Computed values

We ran HSE06 on Ca6AuAg in I4/mmm (remark: doubtful: it includes the strain energy of another functional's geometry) and found that its ΔHf is -0.25 eV/atom.
We ran LDA on BaSi2 in P6/mmm (remark: doubtful: it includes the strain energy of another functional's geometry) and found that its ΔHf is -0.41 eV/atom. In experiments on BaSi2 (Pnma), the formation enthalpy is -140 kJ/mol (powder, Knudsen effusion vapour pressures).
We ran r2SCAN-L on Ag6Al in R-3 (remark: doubtful: it includes the strain energy of another functional's geometry) and found that its ΔHf is -0.01 eV/atom.
When Mg2La3Au3Sn in Amm2 is calculated with BEEF-vdW (remark: doubtful: it includes the strain energy of another functional's geometry), the ΔHf is -0.72 eV/atom.
When Pt5Cu in C2/m is calculated with r2SCAN+SOC (remark: doubtful: it includes the strain energy of another functional's geometry), the ΔHf is -0.07 eV/atom.
We ran PBEsol on SrYSb in I4/mmm and found that its ΔHf is -0.86 eV/atom.
When Ru2PtNiAl4 in R-3m is calculated with r²SCAN, the ΔHf is -0.85 eV/atom.
When SrSiO3 (strontium metasilicate) in Pna2_1 is calculated with optB86b-vdW (remark: doubtful: it includes the strain energy of another functional's geometry), the ΔHf is -3.13 eV/atom. Experiment gives SrSiO3 (C2/c) a formation enthalpy of -1633.9 kJ/mol (298 K).
We ran PBEsol on Mo2TaNbAs6 in Cm and found that its ΔHf is -0.36 eV/atom.
We ran MACE-MPA-0+D3(BJ) (machine-learned potential) on Ca4Al3GaAs4O4 in Cm and found that its ΔHf is -1.90 eV/atom.
When TaAg4 in I4/m is calculated with HSE06, the ΔHf is 0.45 eV/atom.
We ran HSE06 on In3Ga2Te5 in C2/m and found that its ΔHf is -0.30 eV/atom.
We ran r2SCAN+SOC on Sc4RhAu2Ag in R-3m (remark: doubtful: it includes the strain energy of another functional's geometry) and found that its ΔHf is -0.79 eV/atom.
We ran LDA on Ni2CuAl3 in P4/mmm (remark: doubtful: it includes the strain energy of another functional's geometry) and found that its ΔHf is -0.55 eV/atom.
When Ta3TiV4Si4 in I4mm is calculated with PBEsol, the ΔHf is -0.65 eV/atom.
We ran N12 on Ta2NbW2Mo in I4mm and found that its ΔHf is -0.10 eV/atom.
When CaAu2Zn5 in Immm is calculated with r²SCAN, the ΔHf is -0.33 eV/atom.
When Sc2GaAlN4 in C2/m is calculated with HSE06, the ΔHf is -1.34 eV/atom.
We ran HSE06 on TiCoP in Pnma (remark: doubtful: it includes the strain energy of another functional's geometry) and found that its ΔHf is -1.07 eV/atom.
We ran PBEsol on In2MnHfTiS6 in C2 and found that its ΔHf is -0.97 eV/atom.
We ran HSE06 on Ba4Li3AgCu4As8 in I-42m and found that its ΔHf is -0.73 eV/atom.
We ran PBEsol on Ga5P4Sb in I-4 and found that its ΔHf is -0.33 eV/atom.
When YTiGe in I4/mmm is calculated with SevenNet-0 (machine-learned potential), the ΔHf is -0.74 eV/atom.
When NaCrF6 in Fm-3m is calculated with r2SCAN+rVV10, the ΔHf is -2.61 eV/atom.
We ran r²SCAN on V8Al4CN3 in P-3m1 and found that its ΔHf is -0.82 eV/atom.
We ran r2SCAN+SOC on MgZr5Zn4 in P4/mmm (remark: doubtful: it includes the strain energy of another functional's geometry) and found that its ΔHf is -0.24 eV/atom.
We ran r²SCAN on RaCoN3 in C2/m and found that its ΔHf is -0.35 eV/atom.
When La4Te2SeS5 in P1 is calculated with PET-OMAD-S (machine-learned potential), the ΔHf is -1.55 eV/atom.
When InAl4AsSbP3 in Cm is calculated with HSE06, the ΔHf is -0.52 eV/atom.
We ran PBEsol on CaY3Bi4 in P2/c and found that its ΔHf is -0.89 eV/atom.
When Ni4Au2Sn7 in C2/m is calculated with MACE-MPA-0 (machine-learned potential), the ΔHf is -0.21 eV/atom.
We ran r²SCAN on Sn3SiGe in Imm2 and found that its ΔHf is 0.09 eV/atom.